Simulation summary

formula	symmetry	case	theory	remark	result	measured
InGaAlAsSb2	P1	-	PBEsol	-	onset energy of strong light absorption (abs. coeff. 10/μm) 1.484 eV; reflectivity at 589 nm 44.16 %; n at 589 nm 4.194; extinction coefficient κ (λ = 589 nm) 1.750; n at 193 nm 0.747; extinction coefficient κ (λ = 193 nm) 2.197	-
Zr₅MoRh₄ (110) surface	P4/mmm	slab thickness = 9.3 Å	r²SCAN+SOC	doubtful	DOS within ~0.2 eV of EF 0.714 states/eV per atom	-
SmRuGe	P4/nmm	-	HSE06	-	average volume per atom 22 Å3/atom	SmRuGe (Pnma): volume = 19.11 Å³/atom (diffraction)
AgCuZn2	R-3m	(11-20) surface, 5.5 Å film	vdW-DF-C09	-	calculated bandgap energy 0.0 eV	-
Hf₆RuIn₂	P6̄2m	neutral Ru-on-Hf antisite (Ru_{Hf}) (13-fold site), supercell size: 27 atoms	r2SCAN	-	DOS within ~0.4 eV of EF 0.839 states/eV per atom	-
ordered Hg₀.₄Zn₀.₆S	Cm	Al substitutional on Zn (Al_{Zn}) (site 3 of 3), sublattice concentration 1/9	r2SCAN	-	lattice parameter along the a axis 13.14 Å; b-axis lattice constant 3.920 Å; c-axis length 9.823 Å; average bond length at the dopant site (4 nearest neighbors) 2.283 Å; relative change in mean atomic volume 1.250 %	-
MgSc₂Pd₄Sn	R3̄m	neutral Pd vacancy defect (v_{Pd}) (next to 3 Mg, 6 Pd, 4 Sc and 1 Sn), supercell size: 32 atoms	HSE06	-	DOS within ~0.4 eV of EF 0.348 states/eV per atom	-
BaMgZnGa₂	I4̄m2	-	PBEsol	-	elastic stiffness c33 77.65 GPa; elastic stiffness c44 38.57 GPa; Poisson's ratio (Hill) 0.226	-
Hf2GaN	R3m	(11-20) surface, 6.3 Å film	r²SCAN+D3(BJ)-ATM	-	DOS within ~0.2 eV of EF 0.546 states/eV per atom	-
Ga₄Al₄N₇P	Cm	neutral N vacancy defect (v_{N}) (site 7 of 7), 32-site supercell, all Δμ = 0 relative to the elemental phases	r2SCAN	-	formation enthalpy 5.5 eV	-
ordered Hf₀.₅Zr₂.₅Cu₅	I4/mmm	-	SOGGA	doubtful: it includes the strain energy of another functional's geometry	Zr₃Cu₅–Hf₃Cu₅ mixing energy (P4/mmm endmembers as reference) -1.813 meV per atom	-
CrRh3	Pm-3m	-	PBEsol+DMFT	-	largest lasting magnetic moment of any d shell in the paramagnetic regime 1.962 μ_B; largest instantaneous d-electron local moment 2.816 μ_B; QP mass enhancement 2.821	-